Simulation summary

Crystal  Space group  System  measured  Method  Result
hexagonal As1 Pd1 Yb1  P6_3/mmc, no. 194  -  -  r2SCAN  max. atomic moment 0.38 μB; saturation magnetic polarisation J_s 0.00 T; absolute value of the spin polarization at E_F 0.0 %; min(E_non-FM) − E_FM -4.1 meV per magnetic atom
rhombohedral Be3 Ni6 Si2  R-3m, no. 166  compare: mixture  -  LDA  LDA equilibrium volume 9.34 Å³ per atom; energy of formation ΔE_f (DFT-LDA) -0.554 eV/atom
rhombohedral H2 In1 O4 Rh1  R3m, no. 160  -  -  r2SCAN  cell volume per atom 10.1 Å³ per atom
hexagonal Cu1 Te3 Tl2 Y1  P6_3/mmc, no. 194  -  -  r2SCAN+rVV10  incompressibility 39 GPa
Cu2CoSiS4  I-42m  -  -  HSE06  calculated lowest direct bandgap 2.29 eV
monoclinic Mn1 O5 Se2  C2/c, no. 15  -  Mn1 O5 Se2 (Pbcn): volume = 14.21 Å³/atom (diffraction)  r2SCAN+U  cell volume per atom 14.2 Å³ per atom
rhombohedral Li3 Lu1 O3  R-3c, no. 167  -  -  HSE06 under pressure (with r2SCAN's cells and pressures)  HSE06 minimum direct gap deformation potential dE_g^dir/d ln V -2.37 eV
triclinic As1 Br1 Cl6  P-1, no. 2  -  -  r2SCAN+rVV10  cell volume per atom 29.4 Å³ per atom
hexagonal Cs1 Pa1 S3  P6_3/mmc, no. 194  -  -  r2SCAN+rVV10  cell volume per atom 30.8 Å³ per atom
monoclinic B2 Cl1 H5  P2_1, no. 4  -  -  r2SCAN+rVV10  lattice energy U_L 30.3 kJ mol⁻¹
tetragonal Cl4 K2 Pd1  P4/mmm, no. 123  -  formation enthalpy = -259 kcal/mol  r2SCAN  ΔE_f -1.62 eV/atom
tetragonal Ga1 O6 V1 W1  P4_2nm, no. 102  -  -  PBE  cell volume per atom 10.7 Å³ per atom
tetragonal Os4 Ta2 W3  I4/mmm, no. 139  -  -  r2SCAN  cell volume per atom 15.7 Å³ per atom
tetragonal ordered Cs0.5Na0.5Sn  I4_1/acd, no. 142  -  -  HSE06  calculated E_g 1.21 eV
trigonal Cd1 In2 P3 Rb1  P3m1, no. 156  -  -  HSE06  calculated E_g 1.09 eV
Ba2MgPt2  R-3m  -  -  the learned potential PET-MAD, at its own relaxed structure and not DFT's  V (MLIP-relaxed) 34.59 Å³ per atom; E_form (relaxed and evaluated with an ML potential) -0.779 eV/atom; distance to the convex hull for the structure optimised solely with a machine-learnt potential 72 meV per atom
monoclinic H2 O3 V1  C2/c, no. 15  -  -  r2SCAN  ΔE_f -1.83 eV/atom
tetragonal Pr1 Sb1 Te1  I4/mmm, no. 139  -  -  PBE  ρ 7.00 g cm⁻³; energy above the lowest-energy combination of other phases 17 meV per atom; total DOS at the Fermi energy 0.23 per eV per atom
orthorhombic Cu1 O6 Pa2  Cmce, no. 64  -  -  r2SCAN  net magnetization 0.00 Bohr magnetons per atom
orthorhombic Pt1 Rh1 Ta1  Ama2, no. 40  -  -  r2SCAN  ΔE_f -0.66 eV/atom
tetragonal F8 Lu2 O2 Sr3  I4/mmm, no. 139  -  -  r2SCAN  net magnetization 0.00 Bohr magnetons per atom
MgMoN2  P63/mmc  -  volume = 9.68 Å³/atom (298 K, diffraction)  r2SCAN  cell volume per atom 9.6 Å³ per atom
βII-Li3VO4  -  -  optical gap = 3.87 eV (single crystal, UV-visible transmission edge)  an optimally tuned hybrid  calculated E_g 6.95 eV
monoclinic As9 Fe2 La8  C2/m, no. 12  -  -  r2SCAN  cell volume per atom 27.4 Å³ per atom
monoclinic Cu3 F13 Zr1  Cm, no. 8  -  -  r2SCAN  max. atomic moment 1.24 μB; saturation magnetic polarisation J_s 0.31 T
orthorhombic As2 Ba4 O1  Aem2, no. 39  -  -  r2SCANh  calculated lowest direct bandgap 1.52 eV; ρ 5.13 g cm⁻³; energy above the lowest-energy combination of other phases -24 meV per atom
Tb6OsIr  P21/m  -  -  PBEsol  ΔE_f -0.37 eV/atom
scacchite (MnCl2)  R-3m, no. 166  u: 5.8, double counting: following, kelvin: 600  -  PBEsol+DMFT at 600 K with U = 5.8 eV, paramagnetic  E_g (DMFT, paramagnetic) 5.3 eV; largest PM-state long-lived site magnetic moment along one axis calculated with DMFT 4.9 μB; largest equal-time local moment ⟨m_z²⟩^(1/2) from dynamical mean-field theory (DMFT) 4.88 μB
monoclinic Na3 Pa1 Se4  P2/c, no. 13  -  -  r2SCAN+rVV10  cell volume per atom 25.6 Å³ per atom
cubic B1 Fe3 Pd1  Pm-3m, no. 221  -  B1 Fe3 Pd1 (amorphous): saturation moment per atom = 1.42 μB (4.2 K, total moment divided by Fe atoms, vibrating sample magnetometer)  r2SCAN  net magnetization 1.73 Bohr magnetons per atom
cubic Ag1 Ca2 Mg1  Fm-3m, no. 225  -  -  r2SCAN  cell volume per atom 27.9 Å³ per atom
orthorhombic Li2 Mn3 N3  Pmmn, no. 59  double counting: following, kelvin: 600  -  PBEsol+DMFT at 600 K, paramagnetic  E_g (DMFT, paramagnetic) 0.0 eV; largest PM-state long-lived site magnetic moment along one axis calculated with DMFT 3.8 μB; largest equal-time local moment ⟨m_z²⟩^(1/2) from dynamical mean-field theory (DMFT) 4.02 μB